At the PBE level, monoclinic AgCuK₄P₂ [C2/m] (+1.5% equibiaxial strain in (100)) shows a mean electron effective mass of 0.41 m_e. According to revTPSS, trigonal InN₂Y [P-3m1] has a calculated band gap of 0.8 eV. At the r2SCAN+rVV10 level, tetragonal O₆Pb₂SnTi [P4/mmm] shows a volume of 13 Å³/atom. According to PBEsol, monoclinic C₂HfSi [Cm] (remark: doubtful: the gap is so narrow that the bands may be inverted) has a mean electron effective mass of 0.29 m_e. According to LAK, rhombohedral AlAs₂In₆P₅ [R3m] (+3% biaxial strain parallel to (0001), zero out-of-plane strain) has a calculated smallest direct gap of 1.083 eV. Experimentally, BiNaO6Ti2 (alloy, R3c) at ambient pressure has a band gap of 3.26 eV (diffuse reflectance). According to r2SCAN, tetragonal BiNaO₆Ti₂ [P4mm] (pressurized to 4 GPa) has a calculated band gap of 2.7 eV. According to GFN1-xTB (tight binding), AlB3N4 [Imm2] (at 2 GPa) has a mean electron effective mass of 0.86 m_e. At the PBEsol level, monoclinic La₄O₄SSe [P2/m] (+3.6% equibiaxial strain in (001)) shows a hole mass (harmonic mean over directions) of 0.995 m_e, an energy relative to the unstrained cell of 24.83 meV/atom and a mean in-plane stress, positive in tension of 5.489 GPa. At the PBE level, MnFe2CoNi8 [C2/m] (+2% uniaxial strain along [100], other dimensions held) shows a density of states within about 0.4 eV of the Fermi level of 0.881 states/eV per atom, a spin polarisation near the Fermi level of -41.32 %, a largest spin moment on one atom of 3.245 μB, an energy relative to the unstrained cell of 4.436 meV/atom and a uniaxial stress, positive in tension of 6.133 GPa. In the lab, Pb3V2O8 (R-3m) shows a volume of 16.27 Å³/atom (diffraction). At the r2SCAN level, alpha-Pb3V2O8 [C2] shows a volume of 15 Å³/atom. In the lab, Si0.5Ge0.5 (alloy, amorphous) shows an optical gap of 1.43 eV (film, hydrogenated a-Si,Ge:H, about 50 at.% Ge, magnetron sputtered, Tauc plot). At the revTPSS level, monoclinic ordered Si₀.₅Ge₀.₅ [Cm] shows a calculated band gap of 0.5 eV. According to r2SCAN, Sc3InN4 [P4/mmm] has a bulk modulus of 205 GPa.